First-principles data

At the r2SCAN level, Co₂O₅Pt in #15 shows a theoretical density of 8.49 g/cm3, a formation energy with respect to competing phases of 94 meV/atom and a cohesive energy of 4.64 eV/atom.
According to r2SCAN, K₃AlH₆ (potassium aluminum hexahydride) in #139 has a theoretical density of 1.62 g/cm3 and a cohesive energy of 2.26 eV/atom.
According to r2SCAN+rVV10, Bi₄OSe₂ in #166 has a cell volume per atom of 27.3 Å³/atom.
At the r2SCAN+U level, BaMn₂O₆Sr in #225 shows a shear modulus μ of 124 GPa and a modulus of elasticity in tension of 302 GPa.
At the r2SCAN+rVV10 level, Ag₃Bi₂CsK₂ in #166 shows a theoretical density of 6.03 g/cm3 and a cohesive energy of 2.49 eV/atom.
According to r2SCAN, GdCo4ZnSi3 in P4/mmm has a theoretical density of 7.76 g/cm3, a formation energy with respect to competing phases of 23 meV/atom, a cohesive energy of 4.77 eV/atom and a N(EF) of 0.29 per eV per atom.
According to AFQMC on cohesion (with the RPA's size correction), B₃O₃P in #38 has a cohesive energy from auxiliary-field quantum Monte Carlo of 5.98 eV/atom and a fraction of the cohesive energy due to electron correlation of 29 %.
According to HSE06, CsCo2O4 in I-4 has a magnetization M of 0.14 μ_B/atom.
According to r2SCAN+rVV10, IO₃ (iodine trioxide) in #12 has a theoretical density of 5.26 g/cm3, a formation energy with respect to competing phases of 128 meV/atom and a cohesive energy of 2.63 eV/atom.
According to r2SCANh, Ba₂O₆TaTl in #87 has a formation energy of -2.68 eV/atom.
According to r2SCAN+U, CoO₄V in #74 (no spin) has a theoretical density of 4.66 g/cm3.
In experiments on BeAl2O4 (chrysoberyl, Pnma), the density is 3.73 g/cm³. According to r2SCAN, BeAl₂O₄ (beryllium aluminium oxide) in #164 has a theoretical density of 3.68 g/cm3 and a cohesive energy of 6.36 eV/atom.
According to r2SCAN, AlInNi₃Se₂ in #166 has a formation energy of -0.31 eV/atom.
According to r2SCAN, O₄TcZn₂ in #91 has a theoretical density of 6.25 g/cm3, a formation energy with respect to competing phases of 19 meV/atom and a cohesive energy of 4.57 eV/atom.
At the a Pourbaix diagram (r2SCAN+rVV10, with tabulated energies of ions and oxides) level, HgRaSe₂ in #26 shows a max. dissolved or volatilized atom fraction (O and H not counted, pH 7, E = −0.7 to 0.7 V) of 75 %, a Pilling–Bedworth ratio for the O-containing solids formed at the material's least stable point from −0.7 to 0.7 V at pH 7 of 0.0 and a max. ΔG_pbx (pH 7, −0.7 to 0.7 V) of 0.60 eV/atom.
At the DD-RSH-CAM with spin-orbit coupling level, orthorhombic cadmium diphosphide shows a theoretical smallest vertical gap relative to the band gap Eg, both from DD-RSH-CAM of 0.34 eV.
At the r2SCAN level, LaO₆RbTc₂ in #225 shows a formation energy of -2.22 eV/atom.
At the r2SCAN level, GaPt₄Y in #187 shows a theoretical density of 14.45 g/cm3, a cohesive energy of 5.75 eV/atom and a N(EF) of 0.50 per eV per atom.
At the PBE0 level, Li2BeGeO4 in I-4 shows a formation energy of -2.26 eV/atom.
At the r2SCAN level, Cr₂KO₃ in #166 shows a magnetization M of 0.00 μ_B/atom.
According to r2SCAN, BaCs₄Na₁₂ in #187 has a magnetization M of 0.07 μ_B/atom.
At the r2SCAN level, KLuS2 in R-3m shows a formation energy of -2.14 eV/atom.
According to r2SCAN+U, CoFeO₄Si in #36 has a theoretical density of 4.78 g/cm3 and a formation energy with respect to competing phases of 44 meV/atom.
At the r2SCAN level, Mg₂PtSi in #194 shows a theoretical E_gap of 0.00 eV.